formula, space group, system, experiment, functional, remark, result
Cs4NaLiB2P4, Cm, -, -, r2SCAN, -, effective mass of electrons 0.56 mₑ
Ni₈Nb, I4/mmm, "biaxial ε∥ = +0.75%, (100) plane", -, SevenNet-l3i5 (machine-learned potential), -, mean atomic volume 12 Å^3/atom
Li2PbSnS2Se2, P2, +0.75% biaxial strain in the (001) plane, -, PBEsol, -, total energy per atom referenced to zero strain 0.385 meV/atom; mean in-plane stress σ∥ (positive = tensile) 0.427 GPa
Al₆AsN₅, P31m, -, -, TASK, doubtful, directionally averaged hole effective mass (harmonic mean) 1.740 mₑ
Pb₂Pd₉Ge, P3̄m1, -, -, r2SCAN, -, density 12.29 g cm⁻³; mean nearest-neighbour distance 2.785 Å; unit cell dimension a 5.699 Å; lattice parameter c 6.938 Å; average of the 12 shortest interatomic distances from the Ge site 2.806 Å
ZrYNO₂, I2₁2₁2₁, -, -, MACE-MPA-0 (machine-learned potential), -, heat of formation -2.8 eV/atom
Ti2MnPt2CuAl2, P-4m2, -, -, r2SCAN, without LO-TO splitting, ω_max(Γ) 366 1/cm
ordered Al₀.₅Ga₀.₅N, P2₁/m, -, -, r2SCAN+rVV10, -, density of states within about 0.2 eV of the Fermi energy 0.204 states/eV per atom
α-MnSO₄, -, +1.5% [010]/[100] shear strain, -, r2SCAN, -, effective mass of electrons 1.66 mₑ
FeMg₂H₆, Fm3̄m, -, volume 7.38 Å³/atom (diffraction), r2SCAN, -, mean atomic volume 7 Å^3/atom
Y₂Li₂SiS₆, Cc, -, -, PBEsol, -, heat of formation -1.5 eV/atom
HgCd6S7, R3m, -, -, r2SCAN, -, heat of formation -0.7 eV/atom